Q: What does r2SCAN give for Lu₂Ba₃O₇ (I4/mmm)?
A: The bulk modulus B is 102 GPa.

Task: estimate the r2SCAN result for SnTiO₄ (Cmmm).
Answer: bulk modulus B 221 GPa

Q: What does r2SCAN give for Ruddlesden-Popper SnBa₂O₄?
A: The bulk modulus B is 110 GPa.

Q: What does r2SCAN+rVV10 give for BeRbAs (P6₃/mmc)?
A: The bulk modulus B is 43 GPa.

Task: estimate the r2SCAN result for scheelite-type VYO₄ (I4₁/a).
Answer: bulk modulus B 155 GPa
In the lab, it shows a bulk modulus of 138 GPa (powder, high-pressure XRD).

Q: What does r2SCAN give for beta-U₂N₃?
A: The bulk modulus B is 201 GPa.

Q: What does r2SCAN give for A15 Cr?
A: The bulk modulus B is 275 GPa.
Experiment gives Cr (Im-3m) a bulk modulus of 160.2 GPa.

Q: What does r2SCAN give for rock salt LiCl (Fm3̄m)?
A: The bulk modulus B is 35 GPa.
Experimentally, it has a bulk modulus of 32.4 GPa.

Q: What does r2SCAN give for ZnSnF6 (R-3)?
A: The bulk modulus B is 26 GPa.

Task: estimate the r2SCAN result for Heusler Pd2HfAl (Fm-3m).
Answer: bulk modulus B 169 GPa

Q: What does r2SCAN give for Ti₅HfN₅ (Cm)?
A: The bulk modulus B is 241 GPa.

Task: estimate the r2SCAN+rVV10 result for ThTe (Pm3̄m).
Answer: bulk modulus B 91 GPa
Experiment gives it a bulk modulus of 102 GPa (high-pressure X-ray diffraction).

Q: What does r2SCAN give for Sr3N2 (P-3m1)?
A: The bulk modulus B is 20 GPa.

Q: What does r2SCAN give for CaSbF₅ (Pbcm)?
A: The bulk modulus B is 57 GPa.

Q: What does r2SCAN give for Nb₂Zr₂C₃ (C2/m)?
A: The bulk modulus B is 206 GPa.

Q: What does r2SCAN+U give for MoLa₂LiO₆ (P2₁/c)?
A: The bulk modulus B is 102 GPa.

Q: What does r2SCAN give for RhNi₃La₄ (Pmm2)?
A: The bulk modulus B is 61 GPa.

Q: What does r2SCAN+U give for Fe3B7O13I (R3c)?
A: The bulk modulus B is 150 GPa.

Q: What does r2SCAN give for cristobalite-type BAsO₄?
A: The bulk modulus B is 58 GPa.
Measurements on it find a bulk modulus of 49 GPa (powder, high-pressure X-ray diffraction).

Q: What does r2SCAN give for TiAlLiO₄ (P4₃22)?
A: The bulk modulus B is 154 GPa.

Q: What does r2SCAN give for MnNi5 (C2/m)?
A: The bulk modulus B is 186 GPa.

Q: What does r2SCAN give for Nb3Zn3N (Fd-3m)?
A: The bulk modulus B is 185 GPa.

Q: What does r2SCAN give for Al2TeS2 (Cc)?
A: The bulk modulus B is 35 GPa.

Task: estimate the r2SCAN+rVV10 result for TiMg₆O₈ (Fm3̄m).
Answer: bulk modulus B 151 GPa

Task: estimate the r2SCAN result for Zn₂PI (I4̄2d).
Answer: bulk modulus B 44 GPa

Q: What does r2SCAN give for KRbSiO₃ (Ama2)?
A: The bulk modulus B is 51 GPa.

Q: What does r2SCAN+rVV10 give for Cu(CO₃)(OH) (P6₃/m)?
A: The bulk modulus B is 20 GPa.

Q: What does r2SCAN give for AlSrH₅ (Pbcm)?
A: The bulk modulus B is 45 GPa.

Q: What does r2SCAN+U give for MgV5O10 (P1)?
A: The bulk modulus B is 149 GPa.

Task: estimate the r2SCAN result for TiGeF₆ (Fm3̄m).
Answer: bulk modulus B 66 GPa

Task: estimate the r2SCAN result for IrZr₃N (Cmcm).
Answer: bulk modulus B 184 GPa

Q: What does r2SCAN give for RuCo₃Lu₂ (P6₃/mmc)?
A: The bulk modulus B is 141 GPa.